Simulation summary

## NiAs-type IrSn in P6₃/mmc, biaxially strained by +1.5% in the (112̄0) plane
DFT (PBEsol) results
mean atomic volume: 19.3 Å^3/atom
measured: unstrained IrSn (P63/mmc): volume 19.05 Å³/atom (diffraction)

## Sr2Mg2SiGe in Ima2
PET-OMAD-S (machine-learned potential) results
mean atomic volume: 25.3 Å^3/atom

## GeMn₂Ni in P4/mmm
DFT (PBEsol) results
mean atomic volume: 11.7 Å^3/atom

## Ga6AlP6As in R3m
hybrid DFT (HSE06) results
mean atomic volume: 20.7 Å^3/atom

## C₅Si₃TaV in P3m1
DFT (r2SCAN) results
mean atomic volume: 11.3 Å^3/atom

## Co₄In₃Mg in P4/mmm
MACE-MPA-0 (machine-learned potential) results
mean atomic volume: 14.9 Å^3/atom

## AuIn₃Rh₄ in P4/mmm
PET-OMat-S (machine-learned potential) results
mean atomic volume: 16.7 Å^3/atom

## hexagonal WC in P-6m2, +1.2% uniaxial strain along [1-100]
r2SCAN+SOC results
mean atomic volume: 10.5 Å^3/atom
measured: unstrained WC (P-6m2): volume 10.32 Å³/atom (diffraction)